At the WC level, Sc3CuPt [P2/m] (1 + 1 superlattice) shows a density of electronic states g(E) within roughly 0.4 eV on either side of the Fermi level of 0.921 states/eV per atom. According to mTASK, Ge2STe [Pm] has an optical transition energy (median) of 3.550 eV. According to DFT-PBEsol, BaSrCoGe [Pm] (1 + 1 superlattice) has a density of electronic states g(E) within roughly 0.4 eV on either side of the Fermi level of 1.064 states/eV per atom. At the TM level, CeSnO4 [R-3m] ((1+1) SL) shows a volume per atom of 12.3 Å3/atom. According to DFT-r2SCAN, ZnGeP2 [R3m] has a lattice parameter a of 3.850 Å, a cell parameter along the c axis of 18.75 Å, a calculated density of 4.139 g/cm³, a ⟨dNN⟩ of 2.309 Å and a mean nearest-neighbour (NN) distance of germanium for a coordination number of 4 of 2.385 Å. In experiments on ZnGeP2 (chalcopyrite, I-42d), the density is 4.18 g/cm³ (298 K, X-ray). At the DFT (LDA) level, Mn2Co4SiGe [P4/nmm] ((2+2) SL) shows a net magnetization of 1.25 μ_B/atom. At the r²SCAN-L level, TiCrMo2C2N2 [P3m1] ((1+1) SL) shows a net magnetization of 0.09 μ_B/atom. At the PET-MAD-S 1.6 (machine-learned potential) level, RhAuCd2In2 [P4mm] (3 + 3 superlattice) shows a formation energy of -0.24 eV atom⁻¹. According to PET-OMat-S (machine-learned potential), Sc4Fe4Si3Ge [Pm] has a formation energy of -0.65 eV atom⁻¹. According to DFT-PBEsol, W2IrPt [P2/m] (2 + 2 superlattice) has a formation energy of -0.32 eV atom⁻¹. According to DFT-PBEsol, Co2Ni2SnSi [Pmc21] (1 + 1 superlattice) has a calculated energy gap of 0.00 eV. At the DFT-PBEsol level, NiPtCu6 [P4/nmm] ((2+2) SL) shows a formation energy of -0.06 eV atom⁻¹. At the PET-OMAD-S (machine-learned potential) level, Pb2CdSe3 [Immm] shows a bulk elastic modulus of 53 GPa. At the PET-OMat-S (machine-learned potential) level, Sc6Ru4FeCo [Pmmm] ((1+1) SL) shows a formation energy of -0.40 eV atom⁻¹. According to PBEsol+D3(BJ), SnS2 [I-42d] has a directionally averaged hole effective mass (harmonic mean) of 0.683 m_e. According to GFN1-xTB (tight binding), 2H-SiC [P6_3mc] has a shear modulus (VRH average) of 132.9 GPa, a VRH-averaged elastic modulus E of 327.2 GPa, an elastic constant C11 of 396.6 GPa, an elastic constant C12 of 121.8 GPa, an elastic constant C13 of 80.01 GPa and an elastic constant C33 of 469.4 GPa. As measured, SiC (phase not stated) has a shear modulus of 169 GPa (296 K, listed among synthetic fibers) and a Young's modulus of 480 GPa (whisker). According to MACE-MPA-0 (machine-learned potential), Lu3PbC [Pm-3m] has a volume per atom of 22.0 Å3/atom. At the r²SCAN+SOC level, GdLuO3 [P-3m1] ((2+2) SL) shows a directionally averaged hole effective mass (harmonic mean) of 1.010 m_e, a highest spin magnetic moment among all atomic sites of 6.726 μ_B and a largest single-atom μ_orb (magnitude) of 0.005 μ_B. According to DFT-r2SCAN, Pt2Rh2CuAl3 [Pmmm] (3 + 3 superlattice) has a formation energy of -0.90 eV atom⁻¹. According to AM05, ScAlN2 [Pmc2_1] has a directionally averaged hole effective mass (harmonic mean) of 0.453 m_e. At the rMS-RPBEl level, L12 Pt3Sn [Pm-3m] shows a calculated energy gap of 0.00 eV. At the DFT-PBEsol level, Rb2K2AgAuP2 [C2] (1 + 1 superlattice) shows a me* of 0.32 m_e. At the HISS level, YCd3 [Fm-3m] shows a volume per atom of 22.9 Å3/atom. When it is measured, the volume is 25.45 Å³/atom (diffraction). According to DFT-HSE06, Sr2Fe2As2N [C2/m] (remark: doubtful: the cells may be in different spin or electronic states, so their differences needn't come from the stated change) has a density of electronic states g(E) within roughly 0.4 eV on either side of the Fermi level of 0.401 states/eV per atom. At the MACE-MPA-0 (machine-learned potential) level, Ti4Fe2IrRh [P4/mmm] ((1+1) SL) shows a shear modulus (VRH average) of 71.15 GPa, a VRH-averaged elastic modulus E of 188.0 GPa, a Hill-averaged Poisson ratio of 0.321, a longitudinal wave velocity of the polycrystalline aggregate of 5.551 km s⁻¹, a polycrystalline shear wave velocity of 2.848 km s⁻¹ and a Debye temperature from elastic constants of 392.6 K. At the MS-B86bl level, CrFePt6 [P4/mmm] ((1+1) SL) shows a density of electronic states g(E) within roughly 0.4 eV on either side of the Fermi level of 0.945 states/eV per atom, a degree of spin polarisation around EF of 21.66 % and a highest spin magnetic moment among all atomic sites of 3.460 μ_B. According to DFT-HSE06, Lu2TaNbO8 [P-1] ((2+2) SL) has a volume per atom of 11.9 Å3/atom. At the SCAN level, MgPt2Si2 [Cmcm] shows a density of electronic states g(E) within roughly 0.4 eV on either side of the Fermi level of 0.239 states/eV per atom. According to PET-OMat-S (machine-learned potential), Ni2BC [Amm2] (1 + 1 superlattice) has a shear modulus (VRH average) of 59.32 GPa, a VRH-averaged elastic modulus E of 162.9 GPa, a maximum zone-centre vibrational frequency of the computational cell of 1029 cm-1, a Hill-averaged Poisson ratio of 0.373, a longitudinal wave velocity of the polycrystalline aggregate of 6.400 km s⁻¹ and a polycrystalline shear wave velocity of 2.878 km s⁻¹. According to DFT-r2SCAN, IrPtAl2 [R-3m] (2 + 2 superlattice) has a calculated density of 13.12 g/cm³, a ⟨dNN⟩ of 2.587 Å, a lattice parameter a of 4.279 Å, a cell parameter along the c axis of 21.14 Å, a mean nearest-neighbour (NN) distance of iridium for a coordination number of 8 of 2.622 Å and a mean nearest-neighbour (NN) distance of platinum for a coordination number of 8 of 2.634 Å. According to r²SCAN+D4, a freestanding sheet of GaSe (2L, parallel orientation, Se eclipsing Se) has an interlayer binding energy of the bilayer of 0.139 J/m². At the DFT-r2SCAN level, TaMoCoRh [Pmmm] shows a formation energy of -0.12 eV atom⁻¹.